With r2SCAN+rVV10, we obtain for VWS3Se (P3m1) (remark: doubtful: it includes the strain energy of another functional's geometry) a ΔH_f of -0.9 eV per atom. With optB88-vdW, we obtain for YAgO2 (P6_3/mmc, hexagonal) (biaxial ε_∥ = +3.6%, (0001) plane) a calculated band-gap energy of 2.6 eV. With PBE, we obtain for ScAlN2 (P3m1) (+1.5% biaxial strain in the (0001) plane) an ε(0) of 12. As measured, CuZr (amorphous, metallic glass) has a density of 7.33 g/cm³. With PBEsol, we obtain for CuZr (Cm, monoclinic) a length of lattice vector a of 6.401 Å, a length of lattice vector b of 8.159 Å, a D_calc of 7.607 g/cm3, an avg. NN distance r_NN of 2.618 Å and a lattice angle β of the conventional cell of 105.9 deg. Experimentally, ZnSe (F-43m) has a Poisson's ratio of 0.28 (polycrystal, CVD), a longitudinal speed of sound of 4.58 km/s, a transverse speed of sound of 2.46 km/s and a Debye temperature of 270 K (calorimetric, T to 0 limit, from fit to heat capacity data). Calculations on wurtzite ZnSe (P6_3mc, hexagonal) with PBE+D3(BJ) yield an elastic modulus C33 of 122.6 GPa, an elastic modulus C44 of 21.85 GPa, a ν (Hill average) of 0.315, a polycrystalline P-wave velocity of 4.326 km s⁻¹, a transverse elastic wave velocity in the polycrystal of 2.248 km s⁻¹ and an elastic Debye temperature θ_D of 264.5 K. With PBEsol, we obtain for HfVN2 (P4/mmm) (no spin) a calculated band-gap energy of 0.0 eV. With rSCAN, we obtain for Ga-II (I-43d, cubic) a density of electronic states g(E) within roughly 0.2 eV on either side of the Fermi level of 0.373 states/eV per atom. Calculations on ordered Hf0.25Zr0.75O2 (Amm2, orthorhombic) (biaxial ε_∥ = -0.5%, (010) plane) with HSE06@PBE yield a calculated smallest valence-to-conduction band gap at the same k-point of 6.241 eV. With r²SCAN, we obtain for PdFePt2Ni4 (Pmmm) a net spin moment of 0.9 Bohr magnetons per atom. Calculations on MnFePtNi5 (Immm, orthorhombic) (+2% [001] uniaxial strain) with SevenNet-0 (machine-learned potential) yield a volume per atom of 12 Å^3/atom. Calculations on inverse perovskite Ti3InN (+0.75% [110] uniaxial strain) with vdW-DF-cx yield a volume per atom of 15 Å^3/atom. With SevenNet-l3i5 (machine-learned potential), we obtain for Ni4GeSn (P-6m2) a volume per atom of 13 Å^3/atom. Calculations on CaLaRu2O6 (Fm-3m, cubic) with r²SCAN yield a calculated band-gap energy of 0.0 eV. Experimentally, Mg0.25Zn0.75O (alloy, P63mc) has a band gap of 3.83 eV (film, optical absorption). With HSE06@PBE, we obtain for ordered Mg0.25Zn0.75O (Amm2, orthorhombic) (-2.4% [010] uniaxial strain) a calculated smallest valence-to-conduction band gap at the same k-point of 2.971 eV. With PBEsol+D3, we obtain for GaAl2P3 (P3m1, trigonal) a calculated smallest valence-to-conduction band gap at the same k-point of 2.109 eV. Calculations on LiPt2Sn (P6_3/mmc, hexagonal) (biaxial ε_∥ = +0.75%, (0001) plane) with r²SCAN yield a strain energy of 1.431 meV per atom and a mean in-plane stress (negative in compression) of 1.670 GPa. Calculations on ordered LiTa0.5Nb0.5O3 (C2, monoclinic) with PBEsol (remark: doubtful: it includes the strain energy of another functional's geometry) yield a ΔH_f of -2.7 eV per atom. Calculations on Au2Ag (P6_3/mmc, hexagonal) with LDA yield a density of electronic states g(E) within roughly 0.2 eV on either side of the Fermi level of 0.251 states/eV per atom. With r²SCAN, we obtain for TaWCo6 (P4/mmm) (on the lattice of TaWRu6) a density of electronic states g(E) within roughly 0.2 eV on either side of the Fermi level of 1.395 states/eV per atom, a near-E_F spin polarization of 14.69 % and a maximum site-projected spin moment of 1.825 μB. Experimentally, TiZn2 (P63/mmc) has a = 5.074, c = 8.227 Å (hexagonal). Calculations on TiZn2 (P6_3/mmc, hexagonal) with PBE yield a length of lattice vector a of 5.076 Å, a unit-cell parameter c of 8.165 Å, a D_calc of 6.513 g/cm3, an avg. NN distance r_NN of 2.634 Å, a minimum first-shell coordination distance d_min of Zn of 2.458 Å and a longest Zn bond length in the first coordination shell of 2.951 Å. Calculations on NaTl-type LiIn with LDA (VWN) yield a density of electronic states g(E) within roughly 0.2 eV on either side of the Fermi level of 0.208 states/eV per atom and a mean magnitude of the group velocity on the Fermi surface of 6.417 10⁵ m/s. With SevenNet-0+D3(BJ) (machine-learned potential), we obtain for ordered Mg0.5Zn0.5F2 (P-42_1m, tetragonal) (biaxial ε_∥ = +2%, (001) plane) a strain energy of 4.174 meV per atom and a mean in-plane stress (negative in compression) of 2.818 GPa. With PET-OMAD-S (machine-learned potential), we obtain for ordered Ga0.5Al0.5As0.5Sb0.5 (P3m1, trigonal) (+5.4% shear deformation between [1-100] and [0001]) a lowest optical phonon frequency at Γ (imaginary shown as negative) of 48.74 1/cm. Calculations on TaNbAs2 (Imm2) with optB88-vdW yield a volume per atom of 18 Å^3/atom. With PBEsol, we obtain for TaVS5 (Pm, monoclinic) a volume per atom of 20 Å^3/atom. With PBE+D3(BJ), we obtain for ordered Sn0.75Si0.25O2 (Pmm2, orthorhombic) (remark: doubtful: it includes the strain energy of another functional's geometry) a ΔH_f of -1.7 eV per atom. Measurements on YTaO4 (P2/c) find a volume of 12.25 Å³/atom (diffraction). Calculations on YTaO4 (Cmmm, orthorhombic) with PBEsol yield a volume per atom of 13 Å^3/atom. Calculations on HgZn3S4 (P3m1) (-0.75% biaxial strain in the (0001) plane) with PBE yield a length of lattice vector a of 3.898 Å, a unit-cell parameter c of 13.09 Å, a D_calc of 5.061 g/cm3, an avg. NN distance r_NN of 2.378 Å, a minimum first-shell coordination distance d_min of Hg of 2.540 Å and a longest Hg bond length in the first coordination shell of 2.541 Å. Calculations on ZnGe2O5 (P-1, triclinic) with LAK yield a hole effective mass (harmonic mean over directions) of 2.698 m_e. Calculations on a two-dimensional crystal of SnHgTeSe (in-plane uniaxial ε = -1.5%, ⊥ shortest lattice translation) with LDA (remark: doubtful: the k-mesh, or the interpolation on it, may be too coarse) yield a density of electronic states g(E) within roughly 0.2 eV on either side of the Fermi level of 0.428 states/eV per atom. With PBEsol, we obtain for ZrTiVN (P-6m2) (-3% biaxial strain in the (0001) plane, other dimensions held) a calculated band-gap energy of 0.0 eV. With HSE06@PBE, we obtain for ordered AlIn0.5Ga0.5O3 (R3, rhombohedral) (+1.6% [11-20] uniaxial strain, lateral dimensions fixed) a calculated band-gap energy of 4.6 eV.